With r2SCAN+rVV10, we obtain for an ultrathin sheet of Sn₂Te₂Se (R-3m) (1L nanosheet) a calculated band gap of 0.0 eV.
With HISS, we obtain for a (100)-oriented surface of HfZrCoAs (P2₁/m) (slab thickness = 9.9 Å) a calculated band gap of 0.0 eV.
Calculations on a (100)-oriented surface of YPt₅Al₂ (I4/mmm) (slab thickness = 4.1 Å) with HSE yield a calculated band gap of 0.0 eV.
Calculations on a (11-20)-oriented surface of PdNiF₆ (R-3) (slab thickness = 12.3 Å) with PBEsol+U yield a calculated band gap of 0.3 eV.
With HSE, we obtain for the (010) surface of Zr3TaN2 (Cmcm) (11.0 Å film) a calculated band gap of 0.0 eV.
With PBE0, we obtain for Cs₆Ag₃AuI₂ (C2) a calculated band gap of 2.7 eV.
Calculations on a (11-20)-oriented surface of SrAuP (P6₃/mmc) (slab thickness = 4.3 Å) with GGA-PBEsol yield a calculated band gap of 0.8 eV.
Calculations on Fe2Pt3Cu (P4/mmm) with GGA-PBEsol yield a calculated band gap of 0.0 eV.
Calculations on the (11-20) surface of CsCrVCl6 (P312) (6.2 Å film) with HSE yield a calculated band gap of 2.4 eV.
With HSE, we obtain for Ir₁₆NiPt (C2/m) a calculated band gap of 0.0 eV.
With HISS, we obtain for the (101) surface of ScGe (I41/amd) (7.6 Å film) a calculated band gap of 0.0 eV.
Calculations on the (111) surface of IrRh3 (Pm-3m) (4.4 Å film) with HSE yield a calculated band gap of 0.0 eV.
Calculations on the (10-10) surface of BaCu2Al (P63/mmc) (7.4 Å film) with HSE yield a calculated band gap of 0.0 eV.
With B3LYP, we obtain for Sn2SiSe3S (Cm) a calculated band gap of 1.7 eV.
Calculations on a (100)-oriented surface of ZrNiGe (Pnma) (slab thickness = 6.5 Å) with HSE yield a calculated band gap of 0.0 eV.
With GAM, we obtain for a (001)-oriented surface of CsKO (C2/m) (slab thickness = 13.5 Å) a calculated band gap of 0.4 eV.
Calculations on a (101)-oriented surface of Mg₂Sn₅ (P4/mbm) (slab thickness = 7.7 Å) with r²SCAN yield a calculated band gap of 0.0 eV.
In experiments on SrZnO2 (Pnma), the band gap is 3.95 eV (nanostructure, optical absorption edge). With GGA-PBEsol, we obtain for strontium zincate (SrZnO₂) (P3₁21) a calculated band gap of 2.3 eV.
Calculations on ZrRh₃Zn₂ (P-3m1) with HSE03 yield a calculated band gap of 0.0 eV.
Calculations on NbPt₂ (I4/mmm) with HISS yield a calculated band gap of 0.0 eV.
With HSE, we obtain for a (001)-oriented surface of ScIrO₄ (P2₁/c) (slab thickness = 10.5 Å) (remark: doubtful) a calculated band gap of 0.2 eV.
Calculations on CdGePAs (Cc) with GGA-PBEsol yield a calculated band gap of 0.2 eV.
Calculations on a (110)-oriented surface of BaRu₂O₈ (C2/m) (slab thickness = 4.7 Å) with HSE (remark: doubtful) yield a calculated band gap of 1.3 eV.
With HISS, we obtain for a (100)-oriented surface of RuIn₃ (Pnma) (slab thickness = 3.6 Å) a calculated band gap of 0.0 eV.